Simulation summary

At the rev-vdW-DF2 level, WMo<sub>3</sub>O<sub>8</sub> (P-6m2) shows a crystal density of 7.229 g cm⁻³, a ⟨d<sub>NN</sub>⟩ of 2.040 Å, an a-axis lattice constant of 2.821 Å, a c-axis lattice parameter of 19.99 Å and an O-site bond length averaged over the 3 nearest neighbours of 2.040 Å.
At the DFT-LDA level, BaCdSbF (P4/nmm) shows a crystal density of 6.761 g cm⁻³, a ⟨d<sub>NN</sub>⟩ of 2.751 Å, an a-axis lattice constant of 4.519 Å, a c-axis lattice parameter of 9.394 Å and a Sb-site bond length averaged over the 4 nearest neighbours of 2.886 Å. When it is measured, a = 4.579, c = 9.74 Å (200 K, diffraction).
At the GGA-PBE level, Zr<sub>3</sub>Sc<sub>5</sub>Si<sub>8</sub> (C2) shows a crystal density of 4.176 g cm⁻³, a ⟨d<sub>NN</sub>⟩ of 2.603 Å, an a-axis lattice constant of 8.390 Å, a b-axis length of 9.928 Å, a c-axis lattice parameter of 7.797 Å and an angle between the a and c axes of the conventional cell of 117.7 deg.
At the GGA-PBE level, Mn<sub>2</sub>AlC<sub>2</sub> (Cmmm) shows a crystal density of 5.876 g cm⁻³, a ⟨d<sub>NN</sub>⟩ of 1.983 Å, an a-axis lattice constant of 2.601 Å, a b-axis length of 12.80 Å, a c-axis lattice parameter of 2.731 Å and a C-site bond length averaged over the 2 nearest neighbours of 1.601 Å.